First-principles data

In experiments on unstrained CuGaS2 (I-42d), the volume is 18.72 Å³/atom (diffraction). According to r2SCAN, chalcopyrite CuGaS2 (biaxially strained by -0.75% in the (001) plane) has a mean atomic volume of 18.5 Å^3/atom. According to PET-OMat-S (machine-learned potential), MgTlBiCl6 (space group P312) (biaxially strained by -2.4% in the (11-20) plane) has a mean atomic volume of 31.6 Å^3/atom. In experiments on unstrained Pt (Fm-3m), the volume is 15.08 Å³/atom (diffraction). According to SCAN, Pt ([001] axis strained uniaxially by +2%) has a mean atomic volume of 14.8 Å^3/atom. At the r2SCAN+SOC level, LaRu2P2 (space group Fmmm) shows a mean atomic volume of 17.8 Å^3/atom. According to SG4, ZnSiAs2 (space group R3m) has a mean atomic volume of 21.5 Å^3/atom. According to LDA, GaInAs2 (space group R-3m) has a mean atomic volume of 20.2 Å^3/atom. At the r2SCAN level, CuGaAl (space group I4mm) shows a mean atomic volume of 14.4 Å^3/atom. According to r2SCAN+SOC, Y4AsP2Te (space group Cmmm) has a mean atomic volume of 24.9 Å^3/atom. According to r2SCAN, Cd2Hg3Te5 (space group R3m) (biaxially strained by -1% in the (0001) plane) has a mean atomic volume of 35.0 Å^3/atom. According to PET-OMat-S (machine-learned potential), InAl2N3 (space group I-4m2) (under 20 GPa) has a mean atomic volume of 11.1 Å^3/atom. According to SevenNet-0 (machine-learned potential), Be4SeO3 (space group P-43m) has a mean atomic volume of 9.5 Å^3/atom. At the PBEsol level, YAlSbAsO8 (space group I-4m2) shows a mean atomic volume of 12.1 Å^3/atom. At the r2SCAN level, RbPSSe2 (space group Immm) shows a mean atomic volume of 30.9 Å^3/atom. According to LDA, K2Li2TiTe4 (space group C222) has a mean atomic volume of 29.5 Å^3/atom. According to TM, Co2GaGe (space group Fm-3m) (+3% biaxial strain in the (001) plane) has a mean atomic volume of 12.0 Å^3/atom. According to PET-OMat-S (machine-learned potential), CoAu2In2 (space group P3m1) has a mean atomic volume of 19.6 Å^3/atom. At the PET-OMat-S (machine-learned potential) level, YMn2Si2 (space group I4/mmm) shows a mean atomic volume of 15.6 Å^3/atom. Measurements on PtSn (P63/mmc) find a volume of 19.91 Å³/atom (diffraction). At the r2SCAN level, NiAs-type PtSn (space group P63/mmc) shows a mean atomic volume of 20.3 Å^3/atom. At the PBEsol level, K6OTe2 (space group Fm-3m) shows a mean atomic volume of 32.8 Å^3/atom. According to r2SCAN+rVV10, ZrAuGa (space group F-43m) has a mean atomic volume of 20.3 Å^3/atom. At the PBEsol level, Zr2N2Te (space group P63/mmc) (at 15 GPa) shows a mean atomic volume of 15.0 Å^3/atom. When TiAl2 (Cmmm) is measured, the volume is 16.09 Å³/atom (diffraction). According to rVV10, TiAl2 (space group P21/m) has a mean atomic volume of 16.2 Å^3/atom. At the MS-PBEl level, B2 PdAl shows a mean atomic volume of 14.2 Å^3/atom. At the PET-OMat-S (machine-learned potential) level, Fe2Mn3Ni (space group C2/m) (remark: not the ground state) shows a mean atomic volume of 10.7 Å^3/atom.